Simulation summary

| formula | space group | case | theory | ionization energy [eV] | experiment |
|---|---|---|---|---|---|
| ordered In$_{0.8}$Al$_{0.2}$P$_{0.2}$Sb$_{0.8}$ | Imm2, no. 44 | (100) facet, 4.4 Å slab | r²SCAN+SOC | 5.19 | - |
| ordered Ga$_{0.4}$Al$_{0.6}$N | C2/m, no. 12 | (001) facet, 9.2 Å slab | HSE06 | 5.45 | - |
| α-SnSe | Pnma | sheet, 3 layers | MS2 | 4.54 | SnSe (orthorhombic (GeS-type, Pnma)): ionisation energy = 4.92 eV ((100) face, XPS secondary cut-off) |
| KBr$_2$ | C2/m, no. 12 | (010) facet, 7.4 Å slab | r2SCAN | 6.12 | - |
| ordered Cd$_{0.25}$Hg$_{0.5}$Zn$_{0.25}$S | I-42m, no. 121 | (100) facet, 8.6 Å slab | LDA | 6.16 | - |
| Al$_2$BP$_3$ | Imm2, no. 44 | (100) facet, 5.4 Å slab | PBEsol | 5.45 | - |
| CsLiCdO$_2$ | P-1, no. 2 | (010) facet, 22.5 Å slab | r²SCAN+D4 | 3.80 | - |
| Ru$_2$ZnO$_6$ | P4$_2$/mnm, no. 136 | (101) facet, 8.1 Å slab | HSE12s | 7.40 | - |